Computed values

According to DFT (PBEsol), rhombohedral Co₅Cu₂ (R3̄m) has a mean atomic volume of 10.7 A^3/atom.

At the PBEsol+D3 level, monoclinic ordered NaAl₀.₇₅Ga₀.₂₅PH (Cm) (remark: doubtful: it includes the strain energy of another functional's geometry) shows an E_f of -0.49 eV per atom.

At the BEEF-vdW level, vanadium on the W site in a sheet of Ag₂WSe₄ (1 in 4) (remark: doubtful) shows a total spin moment per cell of 0.500 μB and a largest atomic spin magnetic moment of 0.058 μB.

At the DFT (PBEsol) level, the (100) surface of CoPt2Cu4 (Immm) (6.7 Å film) shows a surface energy σ of 2.08 J/m².

At the HSE12s level, the (112̄0) facet of rhombohedral PbHfO₃ (R3̄) (8.5 Å film) shows a calculated energy band gap of 4.50 eV. In the lab, bulk PbHfO3 (perovskite, Pbam) shows a band gap of 3.4 eV (optical measurement).

According to r2SCAN+D3(BJ), a neutral O monovacancy (V_{O}) (4-fold site) in monoclinic RuCu₂O₅ (C2/m) (32-atom cell) has a D(E) averaged from about 0.4 eV below to about 0.4 eV above EF of 0.589 states/eV per atom.

At the DFT (PBEsol) level, the (101) facet of tetragonal CoCu₈ (I4/mmm) (9.7 Å film) shows a calculated energy band gap of 0.00 eV.

At the r2SCAN+D3(BJ) level, N substituting for C (site 2 of 2) in Zr5NbC6 (C2/m) (1 in 18) shows a D(E) averaged from about 0.4 eV below to about 0.4 eV above EF of 0.214 states/eV per atom.

According to hybrid DFT (HSE06), a neutral In-on-Al antisite (site 1 of 4) in InAl2Sb3 (Pm) (48-atom cell, from the pure elements) (remark: doubtful: it includes the strain energy of another functional's geometry) has an E_form of 0.17 eV.

At the rev-vdW-DF2 level, Br substituting for As (6-fold site) in WAs2 (C2/m) (12.5% Br) shows a D(E) averaged from about 0.4 eV below to about 0.4 eV above EF of 0.472 states/eV per atom.

According to DFT (r2SCAN), orthorhombic Sc₄TaP₄N (Immm) has a mean nearest-neighbour (NN) distance of phosphorus for a coordination number of 6 of 2.592 Å.

At the DFT (r2SCAN) level, a neutral O monovacancy (V_{O}) (site 1 of 3) in monoclinic NiSe₂O₅ (C2/c) (32-atom cell) shows a total spin moment per cell of 0.000 μB and a largest atomic spin magnetic moment of 1.698 μB.

According to hybrid DFT (HSE06), the neutral H interstitial (Hᵢ) in orthorhombic V₁₃Cr₃ (Amm2) (32-atom cell, Cr-rich) (remark: doubtful: it includes the strain energy of another functional's geometry) has an E_form of -0.72 eV.

According to hybrid DFT (HSE06), a neutral Sc monovacancy (V_{Sc}) (next to 3 C) in rhombohedral Sc₈C₃Se₄O (R3̄m) (32-atom cell) has a D(E) averaged from about 0.4 eV below to about 0.4 eV above EF of 0.110 states/eV per atom.

At the r2SCAN+SOC level, Si on the In site (Si_{In}) in cubic HfPdAgIn (F4̄3m) (1 in 8) shows a D(E) averaged from about 0.4 eV below to about 0.4 eV above EF of 0.342 states/eV per atom.

At the hybrid DFT (HSE06) level, Na substituting for Al in WAl12 (Im-3) (1 in 24) shows a D(E) averaged from about 0.4 eV below to about 0.4 eV above EF of 0.312 states/eV per atom.